Calculated properties

MgFeCrO4 (space group Imma); DFT (PBE); largest atomic moment: 3.44 μB; magnetisation: 0.32 T; lead of parallel spins over the best other order: -272 meV per magnetic atom
CuFe3O6 (space group R-3); r2SCAN meta-GGA; largest atomic moment: 3.69 μB; magnetisation: 0.36 T; lead of parallel spins over the best other order: -193 meV per magnetic atom
manganese(II) tungstate (space group P6_3mc); DFT (PBE); largest atomic moment: 3.83 μB; magnetisation: 0.00 T; lead of parallel spins over the best other order: -27 meV per magnetic atom; vs measured: MnWO4 (P2/c): ordered moment 4.6 μB (for Mn, at a low temperature, by neutron powder diffraction, on a polycrystal)
ferrosoferric oxide (space group Cmc2_1); r2SCAN+U; largest atomic moment: 3.90 μB; magnetisation: 0.67 T; lead of parallel spins over the best other order: -94 meV per magnetic atom; vs measured: Fe3O4 (Fd-3m): ordered moment 3.82 μB (single crystal, for Fe, 298 K, A (tetrahedral) site, 1.2% Ti, room temperature uncertain); Fe3O4 (magnetite, Fd-3m): saturation magnetisation 0.6 T (saturation)
Ba7Ru4O15Br2 (space group R-3m); r2SCAN meta-GGA (remark: the magnetic order is undecided); largest atomic moment: 1.40 μB; magnetisation: 0.05 T; size of the spin polarisation at Fermi level: 100 %; lead of parallel spins over the best other order: -16 meV per magnetic atom
Mn2Fe5O12 (space group R-3); r2SCAN+U; largest atomic moment: 3.97 μB; magnetisation: 0.00 T; size of the spin polarisation at Fermi level: 100 %; lead of parallel spins over the best other order: -121.1 meV per magnetic atom
CsMn2P2 (space group I4/mmm); r2SCAN meta-GGA; largest atomic moment: 3.50 μB; magnetisation: 0.00 T; size of the spin polarisation at Fermi level: 0.0 %; lead of parallel spins over the best other order: -258 meV per magnetic atom; vs measured: ordered moment 2.94 μB (for Mn, at 3.5 K, by neutron diffraction, on a powder)
HfTi2Cr3Ge3 (space group P2_1/c); r2SCAN meta-GGA; largest atomic moment: 2.81 μB; magnetisation: 0.00 T; size of the spin polarisation at Fermi level: 0.0 %